Formula, Space group, System, Method, Remark, Result, experiment
In2AlNAs2, P3m1, -, SevenNet-l3i5 (machine-learned potential), -, lowest optical phonon at the zone centre (negative if imaginary) 42.05 cm⁻¹, -
D022 VPt3, I4/mmm, uniaxial strain ε = +1.5% along [110], r2SCAN+D3(BJ), -, volume 14.6 Å³ per atom, unstrained VPt3 (I4/mmm): volume 14.36 Å³/atom (diffraction)
Ga2AlP2Sb, Cm, -, DFT-LDA, doubtful, hole mass (harmonic mean over directions) 0.187 m_e, -
Cd2MnSe3, P63mc, -, r2SCAN meta-GGA, not the ground state, energy of formation -0.81 eV per atom, -
Mo2Ru4AgAl, R-3m, -, DFT (PBEsol), without LO-TO splitting, top optical phonon 366 cm⁻¹, -
BaAsSi, P-6m2, -, DFT (PBEsol), -, resistivity from phonons at 300 K (in the basal plane) 59.23 μΩ cm; resistivity from phonons at 300 K (along c) 163.7 μΩ cm; electron-phonon coupling constant λ 1.793; electrons' mean free path at 300 K 2.161 nm, -
Tl2HgSiSe4, I-42m, +1.5% biaxial strain in the (100) plane, HSE06 hybrid DFT, -, "computed smallest direct gap 1.540 eV; energy relative to the unstrained cell 2.112 meV/atom; mean in-plane stress, positive in tension 0.794 GPa", -
Ta3Nb4, I4/mmm, -2.4% biaxial strain in the (001) plane, AM05, -, density of states within about 0.2 eV of the Fermi level 1.450 states/eV per atom, -
Sn2PtS3Se3, Cm, at 2 GPa, HSE06 hybrid DFT, -, computed smallest direct gap 1.807 eV, -
Ag2Zn3, P-3m1, -, SOGGA, -, density of states within about 0.2 eV of the Fermi level 0.346 states/eV per atom, -
CoC2N2S2, C2/m, P = 0.5 GPa, rVV10, -, largest spin moment on one atom 0.783 μB, "CoC2N2S2 (C2/m) at ambient pressure: ordered moment 3.018 μB (for Co, 1.5 K, powder neutron diffraction)"
RbAsCl2F2, C2, -, r2SCAN meta-GGA, -, static permittivity 7.1, -